ilmenite-type sodium niobate(101̄1), film thickness 13.3 Å by GGA-PBEsol → calculated smallest direct gap 3.973 eV [expt.: bulk NaNbO3 (Pbcm): smallest direct gap 4.45 eV (295 K, spectroscopic ellipsometry)]
ScBiO₂S (P6̄m2), neutral Sc vacancy (VSc), 30-atom supercell, referenced to the pure elements by MACE-MPA-0 (machine-learned potential) → formation energy 8.43 eV
TiHfCN (R3m), S on the C site (SC), 1 of 7 replaced by PET-MAD-S 1.6 (machine-learned potential) → substitution energy 0.22 eV
PbCdSSe (R3m) by r²SCAN (remark: doubtful) → electron effective mass 0.33 m_e
layered hexagonal AlN (P63/mmc) by GGA-PBEsol → lattice constant a 3.301 Å, lattice constant c 4.140 Å
Si₅C (I4̄m2) by LAK → density of states within about 0.4 eV of the Fermi level 0.025 states/eV per atom
InGa₂As₃(100) (Imm2), film thickness 8.1 Å by LDA → ionization potential 5.12 eV
HgCd₂S₂Se (P3m1), Cu on the Cd site (CuCd) (next to 1 S and 3 Se), 1 of 8 replaced by SevenNet-l3i5 (machine-learned potential) → substitution energy 1.11 eV
V₂B₃(001) (Cmcm), film thickness 6.0 Å by GGA-PBE → surface energy 3.68 J/m2
α-Ga₄GeO₈, neutral interstitial O (Oᵢ), 26-atom supercell, referenced to the pure elements by GGA-PBEsol (remark: doubtful: it includes the strain energy of another functional's geometry) → formation energy 1.77 eV
gamma titanium aluminide by PW91 → density of states within about 0.4 eV of the Fermi level 0.893 states/eV per atom, Drude plasma energy (mean over directions) 4.833 eV, Drude plasma energy (in the basal plane) 5.024 eV, Drude plasma energy (along c) 4.427 eV, resistivity times mean free path, ρλ (mean over directions) 8.910 10⁻¹⁶ Ω m², resistivity times mean free path, ρλ (in the basal plane) 8.202 10⁻¹⁶ Ω m²
Pb₄SSeTe₂ (C2/m) by r²SCAN → calculated band gap 0.78 eV